DFT results

Compound & Symmetry & System & Method & Remark & Result & experimental value \\
\hline
gray antimony (Sb) & - & 2 GPa & DFT (PBEsol) & - & Drude plasma energy (along c) 2.127 eV & - \\
PtCoO₂ delafossite & - & - & DFT (r2SCAN) & doubtful & Drude plasma energy (along c) 0.123 eV; resistivity times mean free path, ρλ (along c) 34040 10⁻¹⁶ Ω m² & - \\
HfZrBSi & P4/mmm & on the lattice of HfZrCSi & DFT (PBEsol) & doubtful & Drude plasma energy (along c) 5.649 eV & - \\
Ti2HfC3 & I4/mmm & - & DFT (PBEsol) & doubtful & Drude plasma energy (along c) 3.054 eV & - \\
WC-type NbN & P-6m2 & at 1.5 GPa & AM05 & doubtful & Drude plasma energy (along c) 1.429 eV & NbN (Fm-3m): plasma energy = 9.15 eV (film, Drude-Lorentz fit to a published dielectric function) \\
Pt2GeSi & P4mm & - & DFT (PBEsol) & - & Drude plasma energy (along c) 4.428 eV; resistivity times mean free path, ρλ (mean over directions) 21.73 10⁻¹⁶ Ω m²; resistivity times mean free path, ρλ (in the basal plane) 21.75 10⁻¹⁶ Ω m²; resistivity times mean free path, ρλ (along c) 21.69 10⁻¹⁶ Ω m²; Poisson's ratio (Hill average) 0.332; longitudinal speed of sound in a polycrystal 4.510 km/s & - \\
W & Im-3m & -2% biaxial strain in the (001) plane & DFT (PBE) & - & Drude plasma energy (along c) 7.967 eV; resistivity times mean free path, ρλ (mean over directions) 7.494 10⁻¹⁶ Ω m²; resistivity times mean free path, ρλ (in the basal plane) 7.479 10⁻¹⁶ Ω m²; resistivity times mean free path, ρλ (along c) 7.525 10⁻¹⁶ Ω m² & W (Im-3m): product of resistivity and mean free path = 10.1 10⁻¹⁶ Ω m² (film, by Fuchs' model, Fuchs-Sondheimer fit of resistivity against thickness); unstrained W (Im-3m): plasma energy = 6.4 eV \\
TiWN2 & P-6m2 & - & DFT (r2SCAN) & doubtful & Drude plasma energy (along c) 1.167 eV & - \\